Task: estimate the r²SCAN result for trigonal AmLa5PuTh8 (No. 156).
Answer: formation energy per atom 0.0 eV per atom

Task: estimate the r²SCAN+rVV10 result for MnP-type molybdenum monoarsenide.
Answer: mean atomic volume 16 Å^3/atom

Q: What does r²SCAN+U give for rhombohedral AlGeNi4O8 (No. 160)?
A: The bulk modulus K is 208 GPa.

Task: estimate the r²SCAN result for cubic HNi2Pd6 (No. 225).
Answer: formation energy per atom 0.0 eV per atom

Task: estimate the r²SCAN result for tetragonal CoCrGaMnN4 (No. 129).
Answer: mean atomic volume 9 Å^3/atom

Task: estimate the r²SCAN result for tetragonal CoFeIrPt (No. 123).
Answer: modulus of rigidity (G) 114 GPa and modulus of elasticity 293 GPa

Q: What does r²SCAN+U give for monoclinic AlBMnO5 (No. 14)?
A: The mean atomic volume is 9 Å^3/atom.

Q: What does r²SCAN give for orthorhombic AgCaTi5 (No. 36)?
A: The formation energy per atom is -0.1 eV per atom.

Q: What does r²SCAN+rVV10 give for a trigonal InPa2S6(11-20) slab (No. 147)?
A: The surface energy γ is 0.7 J m⁻².

Task: estimate the r²SCAN+rVV10 result for monoclinic Al3Se6Y (No. 15).
Answer: formation energy per atom -1.3 eV per atom

Task: estimate the r²SCANh result for monoclinic FeMo3O6 (No. 7).
Answer: formation energy per atom -1.8 eV per atom

Task: estimate the r²SCAN linear response result for orthorhombic Co5Mn2Sn (No. 38) (transition: Curie).
Answer: mean-field Curie temperature from linear-response theory 1827 K, θCW (linear response) 1470 K, spin-wave bandwidth (linear response) 998 meV and magnon stiffness (linear response) 518 meV Å²

Task: estimate the r²SCAN result for Lu2Co3Ru (P63/mmc) (no spin).
Answer: bulk modulus K 169 GPa

Task: estimate the r²SCAN result for orthorhombic HfMg3O5 (No. 51).
Answer: mean atomic volume 11 Å^3/atom

Q: What does r²SCAN give for magnesium metasilicate ilmenite?
A: The mean atomic volume is 9 Å^3/atom.
Measurements on it find a volume of 8.75 Å³/atom (diffraction).

Task: estimate the HSE result for rhombohedral manganese metagermanate (No. 161).
Answer: calculated E_gap 2.6 eV

Task: estimate the r²SCAN+DMFT at 600 K with a fixed double counting, paramagnetic result for hexagonal Mn3Sc2Si (No. 194) (double counting: fixed, bands: r2scan, kelvin: 600).
Answer: paramagnetic DMFT band gap 0.0 eV, max. long-lived local moment mz (DMFT, PM phase) 1.09 μ_B and largest equal-time local moment ⟨m_z²⟩^(1/2) from dynamical mean-field theory (DMFT) 2.35 μ_B

Q: What does r²SCAN give for orthorhombic BW4Y (No. 59)?
A: The mass per unit volume is 14.06 g/cm3, the E_hull (compound itself excluded from the hull) is 38 meV per atom, the cohesion energy is 7.16 eV per atom and the DOS at the Fermi level is 0.41 per eV per atom.

Task: estimate the r²SCAN+rVV10 result for rhombohedral GeSn3Te4 (No. 160).
Answer: formation energy per atom -0.2 eV per atom

Q: What does r²SCAN0 give for CaB3O4(OH)3 (P21/c)?
A: The calculated minimum direct band gap is 8.85 eV, the mass per unit volume is 2.60 g/cm3 and the E_hull (compound itself excluded from the hull) is -4 meV per atom.

Q: What does r²SCAN give for rhombohedral N5Sc4Y (No. 166)?
A: The calculated E_gap is 0.3 eV.

Task: estimate the r²SCAN+U result for hexagonal CrFeO5Sr2 (No. 194).
Answer: mass per unit volume 4.57 g/cm3

Q: What does r²SCAN give for rhombohedral Mg4S16Sc3Ti5 (No. 166)?
A: The bulk modulus K is 79 GPa.

Q: What does r²SCAN give for ScSi (Cmcm)?
A: The mean atomic volume is 19 Å^3/atom.